AuIn2 (R-3m) by r²SCAN => volume 24.7 Å³/atom; vs measured: AuIn2 (Fm-3m): volume = 22.91 Å³/atom (diffraction)